Computed values

Li2ZnGeS4 (I-42m), on the lattice of Li2ZnGeSe4 by PBEsol+U -> computed minimum direct band gap 1.702 eV [observed: unstrained Li2ZnGeS4 (β, monoclinic, Pc): band gap 3.49 eV]
CuIrS2 (R-3m) by hybrid DFT (HSE06) -> computed minimum direct band gap 2.396 eV
Cs4ZnSb2 (R-3m) by hybrid DFT (HSE06) -> computed minimum direct band gap 1.591 eV
ordered SrZr$_{0.5}$Ti$_{0.5}$O$_{3}$ (#12), (001) in-plane biaxial strain of -0.8% by hybrid DFT (HSE06) -> computed minimum direct band gap 4.259 eV
RbKS (#216) by DFT (LDA) -> computed minimum direct band gap 2.502 eV
Si5C3 (I-42m), +3% uniaxial strain along [001], other dimensions held by MS-PBEl -> computed minimum direct band gap 0.508 eV
wurtzite ZnO by DD-r2SCANH -> computed minimum direct band gap 3.321 eV [observed: band gap 3.37 eV (wurtzite, bulk)]
W3Se2Te4 (P-6m2), -2.4% uniaxial strain along [0001], other dimensions held by rVV10 -> computed minimum direct band gap 0.384 eV
hexagonal BN, -0.75% uniaxial deformation along [1$\bar{1}$00] by QSGW -> computed minimum direct band gap 7.444 eV [observed: BN (hexagonal (h-BN), P63/mmc): smallest direct gap 6.45 eV (film, doped, 300 K, photocurrent excitation spectroscopy)]
ordered In$_{0.2}$Al$_{0.8}$As$_{0.2}$Sb$_{0.8}$ (#160) by SCAN (remark: doubtful: the gap is so narrow that the bands may be crossed or inverted) -> computed minimum direct band gap 0.116 eV
orthorhombic perovskite KNbO$_{3}$, (010) in-plane biaxial strain of +0.8% by hybrid DFT (HSE06) -> computed minimum direct band gap 4.340 eV
Ba$_{3}$LaY$_{3}$O$_{9}$ (#146) by MVS -> computed minimum direct band gap 4.415 eV
InAl$_{2}$N$_{3}$ (#119) by EV93 -> computed minimum direct band gap 1.980 eV
LiCuGa$_{2}$Se$_{4}$ (#121) by DSH -> computed minimum direct band gap 2.160 eV
HfSeTe (#156) by hybrid DFT (HSE06) -> computed minimum direct band gap 1.317 eV
ordered In$_{0.5}$Ga$_{0.25}$Al$_{0.25}$Sb (#38) by HISS+SOC -> computed minimum direct band gap 0.571 eV